Calculated properties

## pentacene in P21
HSE06 results
calculated energy band gap: 2.97 eV
measured: optical gap = 3.2 eV (20 K, transmission EELS)

## Ga5 P3 S1 Se2 in Pmm2
r2SCAN results
bulk modulus B_0: 61 GPa

## Cu2 Pt2 Zn7 in Imm2
r2SCAN results
Pt 5d partial density of states at the Fermi level per eV per Pt atom: 0.19
Cu 3d partial density of states at the Fermi level per eV per Cu atom: 0.078
Zn 3d partial density of states at the Fermi level per eV per Zn atom: 0.007

## Fe1 Mo2 Se4 in P-1
r2SCAN shifted to the HSE06 gap results
calculated blueshift of the absorption onset from the bandgap: 0.01 eV
threshold energy for direct absorption of 10 per micrometer: 1.46 eV
linear absorption coefficient (direct transitions, 589 nm): 29 per μm
ideal PCE at 0.5 μm absorber thickness (direct transitions only): 30.9 %